First-principles data

Crystal, Space group, Case, observed, Theory, Remark, Result
cubic perovskite potassium nickel trifluoride, Pm-3m, -, -, GGA-PBE, -, volume 13.3 Å³ per atom
TaWTi6C8, P2/m, -0.75% [010] uniaxial strain, -, GGA-PBEsol, -, volume 10.0 Å³ per atom
InGaAl2Sb4, P-4m2, -, -, r²SCAN, -, lowest optical phonon at the zone centre (negative if imaginary) 44.86 cm⁻¹
NaCr2S4, P2/m, -, -, HSE, -, calculated band gap 0.00 eV
ScYAl2O6, P-3m1, -, -, r²SCAN, -, energy of formation -3.53 eV per atom
polar orthorhombic zirconia, -, +1.6% [001] uniaxial strain, unstrained ZrO2 (Pca21): volume = 11.28 Å³/atom (diffraction), GGA-PBE, -, volume 11.7 Å³ per atom
strontium stannate (SrSnO3), Pm-3m, constrained to the SrRuO3 lattice, "unstrained SrSnO3 (Pnma): band gap = 3.9 eV (powder, 295 K, UV-Vis-NIR reflectance)", GGA-PBEsol, -, calculated band gap 3.01 eV
KBa4Fe10As10, I4/m, -, -, GGA-PBE, -, energy of formation -0.51 eV per atom
wurtzite indium nitride, -, +0.5% (0001) biaxial strain, "unstrained InN (P63mc): band gap = 0.7 eV (300 K, direct)", PBE+D3(BJ), doubtful: the gap is so narrow that the bands may be crossed or inverted, calculated smallest direct gap 0.025 eV
GaAlO3, R32, +2.4% [0001] uniaxial strain, "GaAlO3 (alloy, R-3c): band gap = 6.45 eV (film, XPS energy-loss onset)", HSE06@PBE, -, calculated smallest direct gap 5.378 eV
TaNbO5, P2/m, -1.2% (001) biaxial strain, -, optB88-vdW, doubtful, mean electron mass 0.75 electron masses
BaSr2Ru3O9, P4/mmm, -2% uniaxial strain along [100], -, GGA-PBE, -, volume 12.6 Å³ per atom
rock-salt titanium carbide, Fm-3m, -, bulk modulus = 242 GPa (rock-salt), GGA-PBE, -, bulk modulus 250 GPa
Bi2IBr, Cm, under +4.5% shear between [100] and [010], -, PBE+D3, -, hole mass (harmonic mean over directions) 0.560 m_e; energy relative to the unstrained cell 4.451 meV/atom; shear stress 0.837 GPa
In2BP2As, Imm2, -, -, GGA-PBEsol, -, lowest optical phonon at the zone centre (negative if imaginary) 62.43 cm⁻¹
Sn2GePb, P3m1, -, -, WC, -, density of states within about 0.2 eV of the Fermi level 0.212 states/eV per atom; mean Fermi velocity 4.147 10⁵ m/s
diaspore (HAlO2), Pnma, -, "shear modulus = 117.2 GPa (by Brillouin spectroscopy, on a single crystal)", PBE+D3(BJ), -, shear modulus (Hill average) 119.5 GPa; Young's modulus (Hill average) 285.7 GPa
ScGa2AlN4, P-42m, +0.5% biaxial strain in the (001) plane, -, GGA-PBEsol, -, mean electron mass 0.27 electron masses
Mn6InGaN2, P4/mmm, -4.5% (001) biaxial strain, -, GGA-PBEsol, -, lattice constant a 3.602 Å; lattice constant c 7.910 Å; density 8.774 g/cm³; mean distance to the nearest neighbour 1.989 Å; shortest distance from Mn to its first shell of neighbours 1.806 Å; longest distance from Mn to its first shell of neighbours 1.992 Å
Ru3NiSi8, R-3m, -, -, GGA-PBEsol, -, density of states within about 0.4 eV of the Fermi level 0.419 states/eV per atom
CrTaTe4, P2/m, spin polarization neglected, -, LDA (VWN), -, density of states within about 0.4 eV of the Fermi level 0.829 states/eV per atom
wurtzite CdS, P63mc, -, band gap = 2.4 eV (greenockite), GW (G0W0 from PBE), -, calculated band gap 2.04 eV
Mg4Zn3O7, R3m, at 2 gigapascals, -, GGA-PBE, -, volume 9.7 Å³ per atom
Si5Ge3, P-43m, at 1 GPa, -, Tersoff (force field), -, lowest optical phonon at the zone centre (negative if imaginary) 178.7 cm⁻¹
Ba2HfTiO6, Fm-3m, -, -, MACE-MPA-0 (machine-learned potential), -, energy of formation -3.37 eV per atom
SnTiO2S, Pmm2, -, -, HSE, -, calculated smallest direct gap 0.416 eV
GeTiO4, Cmmm, -, -, r²SCAN, -, mean electron mass 0.62 electron masses
HfZrSi2, P21/m, +1% (001) biaxial strain, -, GGA-PBE, -, longest distance from Zr to its first shell of neighbours 2.910 Å; strain normal to the (001) plane -0.789 %
Lu2CuS4, I4/mmm, -, -, SevenNet-0 (machine-learned potential), -, volume 19.6 Å³ per atom
ZrTiO4, I-4m2, +1.6% biaxial strain in the (001) plane, -, GGA-PBE, -, volume 13.3 Å³ per atom
C15 TaV2, -, -3% (001) biaxial strain, unstrained TaV2 (Fd-3m): volume = 15.29 Å³/atom (diffraction), SevenNet-0 (machine-learned potential), -, volume 14.9 Å³ per atom
iron (Fe), Fm-3m, "(110) biaxial strain, ε∥ = +4.5%, ε⊥ = 0", "unstrained Fe (γ (fcc)): ordered moment = 0.7 μB (for Fe, precipitates in fcc copper, 1.5-4.6 K, neutron diffraction)", r²SCAN, -, density of states within about 0.2 eV of the Fermi level 0.802 states/eV per atom; mean Fermi velocity 4.217 10⁵ m/s; spin polarisation near the Fermi level -67.96 %; largest spin moment on one atom 2.730 μB